Calculated properties

We ran HSE on AlRb3Sb2 [Ibam] and found that its calculated least direct gap is 1.22 eV.

When LiYbAlF6 [P-31c] is calculated with PBE0, the calculated least direct gap is 3.75 eV, the density is 4.84 g/cm³ and the energy above competing phases is -19 meV/atom.

We ran r²SCAN+U on FeSr9O10 [R-3m] and found that its calculated least direct gap is 3.24 eV.

We ran r²SCANh on Pd3Cu2F10 [P21/c] and found that its calculated least direct gap is 2.61 eV and its density is 5.49 g/cm³.

When PbSe2 (lead diselenide) [I4/mcm] is calculated with HSE, the calculated least direct gap is 0.73 eV.

We ran HSE on AuCuNa2Br6 [Cm] and found that its calculated least direct gap is 0.36 eV.

When TlCu2F7 [Imma] is calculated with r²SCAN+rVV10, the calculated least direct gap is 0.75 eV.

We ran HSE on HfCuCsS3 [Cmcm] and found that its calculated least direct gap is 1.67 eV. As measured, it has a band gap of 1.7 eV (powder, diffuse reflectance).

We ran HSE on Al(CO3)(OH) [Cc] and found that its calculated least direct gap is 7.08 eV, its density is 2.23 g/cm³ and its energy above competing phases is 15 meV/atom.

We ran HSE on NbRb4SbCl12 [P4/mmm] and found that its calculated least direct gap is 0.45 eV.

We ran r²SCAN on MnAlSi [I4mm] and found that its calculated least direct gap is 1.13 eV.

We ran HSE on LuOBr (lutetium oxybromide) [Pnma] and found that its calculated least direct gap is 5.54 eV.

We ran r²SCAN on Ta2PdO6 [P42/mnm] and found that its calculated least direct gap is 1.54 eV.

When GaInS3 [R3m] is calculated with HSE, the calculated least direct gap is 1.98 eV. In the lab, GaInS3 (P61) shows a band gap of 2.73 eV (imaging spectroscopic ellipsometry).

When CaC2 [I4/mmm] is calculated with HSE, the calculated least direct gap is 3.76 eV.

We ran r²SCAN+U+rVV10 on Mn6Ge11O28 [P-1] and found that its calculated least direct gap is 2.19 eV.

We ran r²SCAN+rVV10 on Cs2AuTaS4 [C2] and found that its calculated least direct gap is 2.60 eV.

We ran PBE0 on Lu4B2O9 [Cm] and found that its calculated least direct gap is 5.55 eV, its density is 8.14 g/cm³ and its energy above competing phases is 53 meV/atom.

We ran HSE on MgB2O4 (magnesium metaborate) [I-4] and found that its calculated least direct gap is 8.90 eV and its density is 3.16 g/cm³.

When Eu2GeS4 [P21] is calculated with r²SCAN, the calculated least direct gap is 0.26 eV.

We ran r²SCAN+rVV10 on RaRb4As2 [P21/m] and found that its calculated least direct gap is 0.58 eV.

When UTlO3 [Pm-3m] is calculated with HSE, the calculated least direct gap is 3.64 eV.

We ran PBE0 on RbCuF4 [P42/m] and found that its calculated least direct gap is 5.24 eV, its density is 2.19 g/cm³ and its energy above competing phases is 38 meV/atom.

When CrLiK2Cl6 [P-3m1] is calculated with r²SCAN+U, the calculated least direct gap is 3.11 eV.

When OsSeI [P21/c] is calculated with HSE, the calculated least direct gap is 0.55 eV.

When AuCoCl3 [R-3c] is calculated with HSE, the calculated least direct gap is 3.13 eV.

We ran r²SCAN on SrSO4 (strontium sulfate) [I41/amd] and found that its calculated least direct gap is 6.44 eV.

When RbSbF6 (rubidium hexafluoroantimonate) [R-3] is calculated with r²SCAN, the calculated least direct gap is 6.28 eV.

We ran r²SCAN+U on SrBi2O6 [P-31m] and found that its calculated least direct gap is 2.01 eV.

When Li3PS4 (lithium thiophosphate) [R3c] is calculated with HSE, the calculated least direct gap is 3.31 eV.

We ran HSEsol on Rb2CuAuI6 [C2/m] and found that its calculated least direct gap is 1.62 eV, its density is 5.01 g/cm³ and its energy above competing phases is 13 meV/atom.

We ran r²SCAN+U on Mn3Cu3K2O12 [P2] and found that its calculated least direct gap is 0.40 eV.